Simulation summary

* BaSrMg5Cd5 (Pmmm): DFT-r2SCAN calculated energy band gap 0.0 eV
* BeSiSb$_{2}$ (No. 38): PBEsol+D3 calculated energy band gap 0.0 eV
* NaCd$_{2}$InS$_{4}$ (No. 8): HSE12 calculated energy band gap 2.6 eV
* RbBaAs (P-62m): DFT-PBEsol calculated energy band gap 0.2 eV
* CuMn2Se4 (Fd-3m), spins tetrahedral: DFT-HSE06 calculated energy band gap 0.0 eV
* cadmium germanium phosphide (No. 38): DFT-HSE06 calculated energy band gap 0.0 eV; vs expt.: CdGeP2 (chalcopyrite, I-42d): band gap 1.72 eV (300 K, direct, undoped)
* ScIn2SiS2 (C2/c), at 1 GPa: DFT-r2SCAN calculated energy band gap 0.0 eV
* IrNi7 (Fm-3m): PBEsol+DMFT calculated energy band gap 0.0 eV
* NpOs$_{2}$Si$_{2}$ (No. 139): DFT-HSE06 calculated energy band gap 0.0 eV
* rubidium germanium chloride (No. 148): mBEEF calculated energy band gap 4.6 eV; vs expt.: RbGeCl3 (P21/m): optical gap 3.9 eV (powder, UV-visible absorption edge)
* MoAlO$_{2}$ (No. 166), at a pressure of 4 GPa: mBEEF calculated energy band gap 0.0 eV
* C$_{8}$H$_{6}$F$_{3}$NO (No. 2), at a pressure of 1.5 GPa: B3PW91 calculated energy band gap 4.7 eV